DFT results

Ba4Ca8Al3Pb [Cm, no. 8] | r2SCAN+rVV10 | calculated band-gap energy 0.00 eV
TiPd2Au4 (100) surface [C2/m, no. 12], thickness t = 13.5 Å | BLYP | calculated band-gap energy 0.00 eV
SbTeBr [P3m1, no. 156], nanosheet, N = 2 layers | HSE06+D3(BJ) | calculated band-gap energy 0.96 eV
Sr2Si2S5O [I4/mmm] | r2SCAN meta-GGA | calculated band-gap energy 0.00 eV
ordered Cd0.5Hg0.5Te (110) surface [I-42d, no. 122], thickness t = 13.8 Å | HISS | calculated band-gap energy 1.65 eV
VTeSe4 [C2/m, no. 12], nanosheet, N = 4 layers | r2SCAN+D3(BJ) | calculated band-gap energy 0.00 eV
TaPtZn2 (110) surface [P4mm, no. 99], thickness t = 4.0 Å | HSE06 hybrid DFT | calculated band-gap energy 0.00 eV
LaScNi2Ga2 [P-3m1, no. 164] | DFT-LDA | calculated band-gap energy 0.00 eV
ordered In0.6Al0.4P0.6As0.4 (100) surface [Imm2, no. 44], thickness t = 8.2 Å | sX-LDA | calculated band-gap energy 1.43 eV
IrRhAl4 [C2/m, no. 12] | optB88-vdW | calculated band-gap energy 0.00 eV
LiPoO2Br [P2_1/m, no. 11] | HSEsol | calculated band-gap energy 4.25 eV
ordered In0.6Al0.4P [C2/m, no. 12] | DFT (PBEsol) | calculated band-gap energy 0.00 eV; vs observed: In0.6Al0.4P (alloy, P63mc): band gap = 2.23 eV (nanostructure, 300 K, photoluminescence)
La8AgCu2 [C2/m] | HSE06 hybrid DFT | calculated band-gap energy 0.00 eV
Mg3Sc4Hf (110) surface [P4/mmm, no. 123], thickness t = 11.4 Å | r2SCAN+SOC | calculated band-gap energy 0.00 eV
hafnium(IV) oxide (HfO2), (110) thin film, around 11 Å in thickness | HSE06 hybrid DFT | calculated band-gap energy 5.20 eV
TaNiAl2 (110) surface [P4/mmm, no. 123], thickness t = 6.0 Å | HSE03+SOC | calculated band-gap energy 0.00 eV